First-principles data

When Sc2V (P-6m2, #187) is calculated with DFT (PBE), the magnetic moment is 0.27 μB per atom. When TiAu2 (I4/mmm) is calculated with DFT (r2SCAN), the magnetic moment is 0.17 μB per atom. When Cu3Au-type VPt3(111) (6.8 Å thick film) is calculated with DFT (PBE), the magnetic moment is 0.24 μB per atom. When AlVSe2S2 (Pm) is calculated with DFT (LDA), the magnetic moment is 0.02 μB per atom. We ran DFT (PBEsol) on a (001) film of FeMoSi2 (roughly 9 angstroms thick, using the ordered phase's crystallographic axes) and found that its magnetic moment is 0.34 μB per atom. We ran DFT (PBEsol) on Cr2GaC MAX phase(10-10) (P6_3/mmc, #194) (9.8 Å thick film) and found that its magnetic moment is 0.36 μB per atom. When ZrTiCoSi2(100) (I-4m2, #119) (3.8 Å thick film) is calculated with DFT (PBEsol), the magnetic moment is 0.00 μB per atom. When the (110) surface of MoCoSi (F-43m) (5.8 Å film) is calculated with DFT (PBEsol), the magnetic moment is 0.00 μB per atom. When ReNi2In (Fm-3m, #225) is calculated with DFT (r2SCAN), the magnetic moment is 0.48 μB per atom. When FeCoP (Pnma, #62) is calculated with DFT (PBE), the magnetic moment is 0.64 μB per atom. We ran DFT (LDA) on Fe3NiB2 (Fmm2, #42) and found that its magnetic moment is 0.69 μB per atom. We ran DFT (LDA) on Ag3Cr3Se2STe3 (Cm, #8) and found that its magnetic moment is 0.75 μB per atom. When α′-CoFe is calculated with optB88-vdW, the magnetic moment is 2.22 μB per atom. Measurements on it find a saturation moment per atom of 2.42 μB (magnetization). When L12 Fe3Ge(111) (8.3 Å thick film) is calculated with DFT (PBEsol), the magnetic moment is 1.66 μB per atom. We ran DFT (PBEsol) on full-Heusler MnCo2Si(110) (5.9 Å thick film) and found that its magnetic moment is 1.05 μB per atom. We ran DFT (PBEsol) on a (0001) film of Ag (about 7 Å thick, with Ni for the outermost Ag) and found that its magnetic moment is 0.44 μB per atom.